DFT results

compound  symmetry  system  method  remark  result  experiment
Bi2Fe4O9  Pbam  -  BLYP  in its own antiferromagnetic order  magnetic moment per atom 0.00 Bohr magnetons per atom  -
orthorhombic lead hafnium oxide  Pbam  -  SCAN  -  volume 13.9 A^3/atom  volume 13.97 Å³/atom (diffraction)
B2 cobalt monoaluminide  Pm-3m  -  DFT-r2SCAN  -  spin magnetic moment of Co 0.60 Bohr magnetons  -
FeGe(OH)$_6$  P1  -  RPBE  -  computed band gap E$_g$ 0.48 eV  -
rutile-type iron difluoride  -  -  DFT-PBEsol  -  volume 11.5 A^3/atom  volume 12.17 Å³/atom (diffraction)
rutile-type manganous fluoride  -  -  HSEsol  -  electronic part of the relative permittivity (ε$_{el}$) 2.33  electronic permittivity 2.25 (rutile, single crystal, along c, infrared reflectivity)
C15 HfV$_2$  -  -  rev-vdW-DF2  -  heat of formation 0.03 eV per atom  -
pyrite-type manganese ditelluride  -  -  BEEF-vdW, with its ensemble's spread  -  heat of formation -0.20 eV per atom  formation enthalpy -123.4 kJ/mol, or -0.4263 eV/atom (cubic, 298 K)
NaCl-type ytterbium monoarsenide  -  -  OFR2  -  spin magnetic moment of Yb 0.00 Bohr magnetons  ordered moment 0.85 μB (rock salt, for Yb, earlier experiment)
Pd3P2S8  P-3m1  on the r2SCAN+rVV10 structure  DFT-HSE06  -  computed smallest valence-to-conduction band separation at the same k-point 2.79 eV  -
BaHgSe$_2$  Pmc2$_1$  -  PBE0  -  lattice parameter along the a axis 4.398 angstrom; lattice parameter b 15.059 angstrom; unit-cell parameter c 7.690 angstrom  a = 4.358, b = 14.881, c = 7.59 Å (153 K, diffraction, on the paper's own axes)
NbPt$_3$  P2$_1$/m  -  BLYP  -  volume 16.8 A^3/atom  volume 15.35 Å³/atom (diffraction)